Calculated properties

Compound & Symmetry & System & Theory & Remark & Average volume per atom [A^3/atom] & experiment \\
\hline
tetragonal Zr$_{2}$Sn$_{2}$FeCo & P42$_{1}$2 & - & r2SCAN & doubtful & 18.4 & - \\
tetragonal Sr$_{2}$Ca$_{2}$Bi$_{2}$Se & I4/mmm & - & r2SCAN & - & 36.0 & - \\
orthorhombic ordered GaP$_{0.2}$As$_{0.8}$ & Imm2 & (001) in-plane biaxial strain of -1.5% & PBEsol & - & 21.8 & - \\
rhombohedral Sb$_{4}$S$_{3}$ & R$\bar{3}$m & - & rev-vdW-DF2 & - & 26.3 & - \\
cubic ordered Ba$_{0.25}$Ca$_{0.75}$O & Pm$\bar{3}$m & - & r2SCAN & - & 16.1 & - \\
monoclinic C$_{12}$H$_{14}$N$_{4}$O$_{2}$ & P2$_{1}$/c & - & rVV10 & - & 8.6 & volume 9.33 Å³/atom (288 K, diffraction) \\
trigonal Ru$_{6}$PtNi$_{2}$ & P$\bar{3}$m1 & at p = 6 GPa & PBEsol & - & 12.8 & - \\
hexagonal MgMn$_{5}$Se$_{6}$ & P$\bar{6}$2m & - & HSE06 & - & 24.7 & - \\
Ag3PO4 & P-43n & - & BEEF-vdW & - & 14.5 & volume 13.68 Å³/atom (diffraction) \\
SnGeSeTe & R3m & - & LDA & - & 25.5 & - \\
rhombohedral Pb$_{2}$Mg$_{2}$SnSe$_{5}$ & R3m & - & PBEsol & - & 24.9 & - \\
orthorhombic Hf$_{4}$Zr$_{2}$CoBi$_{2}$ & Amm2 & - & PBEsol & - & 21.0 & - \\
orthorhombic ScBiO$_{4}$ & Cmmm & - & PBEsol & - & 12.9 & - \\
ordered ZnS0.25Se0.25Te0.5 & No. 12 & - & r2SCAN & - & 20.5 & - \\
Mg2Hg2ZnTe5 & I-4m2 & - & r2SCAN & - & 33.4 & - \\
orthorhombic YLuO$_{3}$ & Pnma & (100) in-plane biaxial strain of -1.5% & MACE-MPA-0 (machine-learned potential) & - & 13.3 & - \\
monoclinic Hf$_{2}$Ag$_{2}$ZnF$_{14}$ & C2/m & at p = 2.5 GPa & PBEsol & - & 13.7 & - \\
B3AlAs4 & Amm2 & - & r2SCAN & - & 16.0 & - \\
tetragonal FePt$_{2}$Ni & P4/mmm & (001) in-plane biaxial strain of +0.75% & r2SCAN & - & 13.6 & - \\
tetragonal Tl$_{2}$FeSnTe$_{4}$ & I$\bar{4}$2m & - & MACE-MPA-0 (machine-learned potential) & - & 33.8 & - \\
triclinic C$_{16}$H$_{10}$HgN$_{4}$O$_{2}$ & P$\bar{1}$ & at p = 2 GPa & PET-OMat-S+D3(BJ) (machine-learned potential) & - & 9.3 & C16H10HgN4O2 (P-1) at ambient pressure: volume 10.44 Å³/atom (85 K, diffraction) \\
orthorhombic Ba$_{2}$Lu$_{2}$Se$_{5}$ & Ima2 & - & r2SCAN & - & 33.2 & - \\
W3N & P6322 & - & PET-MAD-S 1.6 (machine-learned potential) & - & 13.2 & - \\
tetragonal MnNiZn$_{6}$ & I4/mmm & at p = 12 GPa & PBEsol & - & 11.8 & - \\